Ge₁₃Si in R3m, no. 160, -1.5% biaxial strain in the (10-10) plane / r²SCAN / c 67.50 Å / density ρ 5.223 g cm⁻³ / mean nearest-neighbour (NN) spacing 2.419 Å / shortest Si–neighbor distance in the first coordination shell 2.376 Å / maximum first-shell bond length around silicon 2.429 Å / strain perpendicular to the (101̄0) plane 0.696 %
AgLiS in Cmcm, no. 63 / DFT-LDA (remark: doubtful) / c 7.110 Å
Ba2NbSnO6 in P4/mmm, -2.25% biaxial strain in the (001) plane / GGA-PBEsol (remark: doubtful) / c 8.403 Å / shortest O–neighbor distance in the first coordination shell 2.027 Å / maximum first-shell bond length around oxygen 2.166 Å / strain perpendicular to the (001) plane 1.000 %
AlB3N4 in P-6m2, at 0.5 GPa / PBE+D3(BJ) (remark: doubtful) / c 13.20 Å
Sc₂GaAlO₆ in P6̄m2, no. 187, +2.4% uniaxial strain along [11-20] / GGA-PBEsol / c 11.52 Å / density ρ 4.374 g cm⁻³ / mean nearest-neighbour (NN) spacing 1.934 Å / shortest Al–neighbor distance in the first coordination shell 1.849 Å / maximum first-shell bond length around aluminum 1.900 Å / average strain perpendicular to the loading direction -0.797 %
Mg₂TiGeO₆ in R3, no. 146, -1.6% biaxial strain in the (10-10) plane / GGA-PBE / c 13.70 Å / density ρ 4.363 g cm⁻³ / mean nearest-neighbour (NN) spacing 1.904 Å / shortest Mg–neighbor distance in the first coordination shell 2.023 Å / maximum first-shell bond length around magnesium 2.202 Å / strain perpendicular to the (101̄0) plane 1.177 %
Sn₃Ge₃N₈ in P6̄, no. 174, +1% uniaxial strain along [1-100] / GGA-PBEsol / c 3.241 Å / density ρ 5.708 g cm⁻³ / mean nearest-neighbour (NN) spacing 1.898 Å / shortest Ge–neighbor distance in the first coordination shell 1.835 Å / maximum first-shell bond length around germanium 1.895 Å / average strain perpendicular to the loading direction -0.277 %
Zr5CuSn3 in P63/mcm, -1% uniaxial strain along [11-20] / GGA-PBEsol / c 5.816 Å / density ρ 7.942 g cm⁻³ / mean nearest-neighbour (NN) spacing 2.801 Å / shortest Sn–neighbor distance in the first coordination shell 2.898 Å / maximum first-shell bond length around tin 3.090 Å / average strain perpendicular to the loading direction 0.255 %; vs observed: unstrained Zr5CuSn3 (P63/mcm): a = 8.6, c = 5.868 Å (X-ray diffraction)
CdHgS₂ in P3m1, no. 156, -2.4% biaxial strain in the (10-10) plane / GGA-PBEsol / c 6.588 Å / density ρ 6.353 g cm⁻³ / mean nearest-neighbour (NN) spacing 2.517 Å / shortest S–neighbor distance in the first coordination shell 2.512 Å / maximum first-shell bond length around sulfur 2.539 Å / strain perpendicular to the (101̄0) plane 2.782 %
Na₈IrPtO₈ in P4/m, no. 83, +2.4% uniaxial strain along [110] / GGA-PBEsol / c 4.654 Å / density ρ 4.813 g cm⁻³ / mean nearest-neighbour (NN) spacing 2.094 Å / shortest Pt–neighbor distance in the first coordination shell 1.965 Å / maximum first-shell bond length around platinum 1.966 Å / average strain perpendicular to the loading direction -0.347 %
Zr₂CO in R3̄m, no. 166 / GGA-PBEsol (remark: doubtful) / c 16.10 Å
SiGa in P6₃mc, no. 186 / r²SCAN (remark: doubtful) / c 7.098 Å
Cs₄InNbBr₁₂ in R3̄m, no. 166, +1.6% uniaxial strain along [11-20] / GGA-PBE / c 39.10 Å / density ρ 3.865 g cm⁻³ / mean nearest-neighbour (NN) spacing 2.864 Å / shortest Br–neighbor distance in the first coordination shell 2.544 Å / maximum first-shell bond length around bromine 2.737 Å / average strain perpendicular to the loading direction -0.464 %
boron arsenide in P6̄m2, no. 187 / rev-vdW-DF2 (remark: doubtful) / c 7.374 Å
MnTe in P63/mmc, +0.5% biaxial strain in the (11-20) plane / GGA-PBEsol (remark: doubtful) / c 6.271 Å; vs observed: unstrained MnTe (P63/mmc): a = 4.137, c = 6.717 Å (diffraction)
thiogallate-type cadmium thioaluminate, -1.2% biaxial strain in the (110) plane / r²SCAN / c 10.03 Å / density ρ 3.128 g cm⁻³ / mean nearest-neighbour (NN) spacing 2.291 Å / shortest Al–neighbor distance in the first coordination shell 2.249 Å / maximum first-shell bond length around aluminum 2.258 Å / strain perpendicular to the (110) plane 0.866 %; vs observed: unstrained CdAl2S4 (CdGa2S4 type, I-4): a = 5.552, c = 10.103 Å; unstrained CdAl2S4 (tetragonal, I-4): density 3.04 g/cm³ (experimental)